Simulation summary

We ran TPSS on trigonal Ti2SiMoC4 (P3m1, #156) and found that its density of states within about 0.2 eV of the Fermi level is 0.281 states/eV per atom.

We ran SCAN on purple plague (AuAl2) (biaxial ε_∥ = +1%, (111) plane) and found that its density of states within about 0.2 eV of the Fermi level is 0.294 states/eV per atom, its mean Fermi velocity is 11.13 10⁵ m/s, its energy relative to the unstrained cell is 2.181 meV/atom and its mean in-plane stress, positive in tension is 2.047 GPa.

We ran revTPSS on hexagonal YRu3AlBi (P-6m2, #187) and found that its density of states within about 0.2 eV of the Fermi level is 0.937 states/eV per atom, its spin polarisation near the Fermi level is -9.43 % and its largest spin moment on one atom is 0.262 μB.

When orthorhombic NiPdSe2 (Pnnm, #58) is calculated with WC, the density of states within about 0.2 eV of the Fermi level is 0.556 states/eV per atom.

In experiments on Fe3Ge (Pm-3m), the ordered moment is 2.2 μB (for Fe, magnetization and Mossbauer spectroscopy). When L12 Fe3Ge is calculated with vdW-DF2, the density of states within about 0.2 eV of the Fermi level is 0.798 states/eV per atom, the mean Fermi velocity is 2.846 10⁵ m/s, the spin polarisation near the Fermi level is -20.13 % and the largest spin moment on one atom is 2.278 μB.

We ran r2SCAN on cubic Cr7Ge (Pm-3, #200) (biaxial ε_∥ = -2%, (111) plane) and found that its density of states within about 0.2 eV of the Fermi level is 0.765 states/eV per atom, its energy relative to the unstrained cell is 11.08 meV/atom and its mean in-plane stress, positive in tension is -7.743 GPa.

When rhombohedral Ti4C3 (R-3m, #166) is calculated with PBEsol, the density of states within about 0.2 eV of the Fermi level is 0.394 states/eV per atom, the shear modulus (Hill average) is 111.0 GPa, the Young's modulus (Hill average) is 277.4 GPa, the elastic constant C11 is 432.6 GPa, the elastic constant C12 is 91.26 GPa and the elastic constant C13 is 71.99 GPa.

We ran PBEsol on trigonal Y3Zn2Ga (P-3m1, #164) (biaxial ε_∥ = +0.8%, (0001) plane) and found that its density of states within about 0.2 eV of the Fermi level is 0.917 states/eV per atom, its energy relative to the unstrained cell is 1.404 meV/atom and its mean in-plane stress, positive in tension is 1.247 GPa.

We ran AM05 on tetragonal ordered RhIn0.25Al0.75 (P4/mmm, #123) (under biaxial strain of -3% in the (001) plane, other dimensions fixed) and found that its density of states within about 0.2 eV of the Fermi level is 0.295 states/eV per atom.

When B2 nickel monoaluminide (Pm-3m, #221) is calculated with SCAN, the density of states within about 0.2 eV of the Fermi level is 0.400 states/eV per atom and the mean Fermi velocity is 7.589 10⁵ m/s.

Experiment gives Cu (Fm-3m) a shear modulus of 47 GPa (298 K), a Young's modulus of 123 GPa (approximate value), a C11 of 168.4 GPa (fcc) and a C12 of 121.4 GPa (A1, single crystal, 298 K, adiabatic). When Cu (Fm-3m) is calculated with WC, the density of states within about 0.2 eV of the Fermi level is 0.285 states/eV per atom, the mean Fermi velocity is 11.35 10⁵ m/s, the shear modulus (Hill average) is 61.98 GPa, the Young's modulus (Hill average) is 165.8 GPa, the elastic constant C11 is 211.6 GPa and the elastic constant C12 is 148.9 GPa.

When hexagonal CaHgGe (P63/mmc, #194) is calculated with BEEF-vdW, the density of states within about 0.2 eV of the Fermi level is 0.123 states/eV per atom.

We ran MGGAC on trigonal Mg2Y3Sn (P-3m1, #164) (under biaxial strain of +2.4% in the (0001) plane, other dimensions fixed) and found that its density of states within about 0.2 eV of the Fermi level is 0.501 states/eV per atom.

We ran TM on monoclinic Zr2TaS6 (C2/m, #12) and found that its density of states within about 0.2 eV of the Fermi level is 0.342 states/eV per atom.

We ran rev-vdW-DF2 on cubic PuCo2 (Fd-3m, #227) and found that its density of states within about 0.2 eV of the Fermi level is 3.291 states/eV per atom and its largest spin moment on one atom is 0.000 μB.

We ran r2SCAN on trigonal CSc2 (P-3m1, #164) and found that its density of states within about 0.2 eV of the Fermi level is 0.769 states/eV per atom and its mean Fermi velocity is 2.203 10⁵ m/s.

When cubic ZrIrCo4 (F-43m, #216) (uniaxial strain ∥ [001]: +1%) is calculated with r2SCAN, the density of states within about 0.2 eV of the Fermi level is 0.831 states/eV per atom, the spin polarisation near the Fermi level is -44.46 %, the largest spin moment on one atom is 1.871 μB, the orbital moment of the most magnetic element is 0.068 μB, the energy relative to the unstrained cell is 0.902 meV/atom and the uniaxial stress, positive in tension is 2.055 GPa.

When trigonal Zr2TiSe3Te3 (P3m1, #156) (under 4.5 GPa) is calculated with r²SCAN+D3(BJ), the density of states within about 0.2 eV of the Fermi level is 0.274 states/eV per atom.

When cubic Hf2Ni6B (Fm-3m, #225) is calculated with TPSS, the density of states within about 0.2 eV of the Fermi level is 0.708 states/eV per atom.

When rhombohedral Ru2Co4Cu (R3m, #160) is calculated with PBEsol, the density of states within about 0.2 eV of the Fermi level is 1.307 states/eV per atom, the spin polarisation near the Fermi level is -24.27 % and the largest spin moment on one atom is 1.619 μB.

We ran r2SCAN on Zr4SnC2Se (P-6m2) (-2.25% biaxial strain in the (0001) plane) and found that its density of states within about 0.2 eV of the Fermi level is 0.319 states/eV per atom, its energy relative to the unstrained cell is 15.21 meV/atom and its mean in-plane stress, positive in tension is -6.394 GPa.

We ran MS-B86bl on orthorhombic Fe2Pd3Pt2Ni (Amm2, #38) and found that its density of states within about 0.2 eV of the Fermi level is 0.871 states/eV per atom, its spin polarisation near the Fermi level is -41.07 % and its largest spin moment on one atom is 3.119 μB.

We ran WC on trigonal Ca2PdAu3Cd2 (P3m1, #156) and found that its density of states within about 0.2 eV of the Fermi level is 0.375 states/eV per atom.

We ran MVS on monoclinic Ir3CuAl4 (P2/m, #10) and found that its density of states within about 0.2 eV of the Fermi level is 0.293 states/eV per atom.

When orthorhombic Pd2Pt2Ni3 (Cmmm, #65) (constrained to the Co2Pt2Ni3 lattice) is calculated with PBEsol, the density of states within about 0.2 eV of the Fermi level is 1.535 states/eV per atom, the spin polarisation near the Fermi level is -44.22 % and the largest spin moment on one atom is 0.666 μB.

We ran r2SCAN on PdPtTi2 (Pm) and found that its density of states within about 0.2 eV of the Fermi level is 0.884 states/eV per atom and its mean Fermi velocity is 3.403 10⁵ m/s.

We ran PBEsol on trigonal ordered In0.5Ga0.5Bi (P3m1, #156) and found that its density of states within about 0.2 eV of the Fermi level is 0.100 states/eV per atom.

When tetragonal ScRhSnAl4 (P4/mmm, #123) (biaxial ε_∥ = -0.5%, (100) plane) is calculated with HSE06, the density of states within about 0.2 eV of the Fermi level is 0.251 states/eV per atom, the energy relative to the unstrained cell is 0.617 meV/atom and the mean in-plane stress, positive in tension is -1.138 GPa.

We ran vdW-DF3-opt2 on cubic La2Au6In (Fm-3m, #225) (constrained to the Sr2Au6In lattice) (remark: doubtful) and found that its density of states within about 0.2 eV of the Fermi level is 0.535 states/eV per atom.

We ran HISS on cubic MnFeRhGe (F-43m, #216) (under biaxial strain of -2.4% in the (111) plane, other dimensions fixed) (remark: doubtful: the run may have ended in a false, metastable or unconverged electronic or spin state) and found that its density of states within about 0.2 eV of the Fermi level is 0.380 states/eV per atom, its spin polarisation near the Fermi level is -46.90 % and its largest spin moment on one atom is 3.872 μB.

When tetragonal BeCdPb2As4 (I-4, #82) (uniaxial strain ∥ [110]: -2.4%) is calculated with PBEsol, the density of states within about 0.2 eV of the Fermi level is 0.086 states/eV per atom, the energy relative to the unstrained cell is 3.380 meV/atom and the uniaxial stress, positive in tension is -1.719 GPa.

When trigonal Zr3NbAl2C2 (P3m1, #156) (biaxial ε_∥ = +1%, (0001) plane) is calculated with MS2, the density of states within about 0.2 eV of the Fermi level is 0.368 states/eV per atom.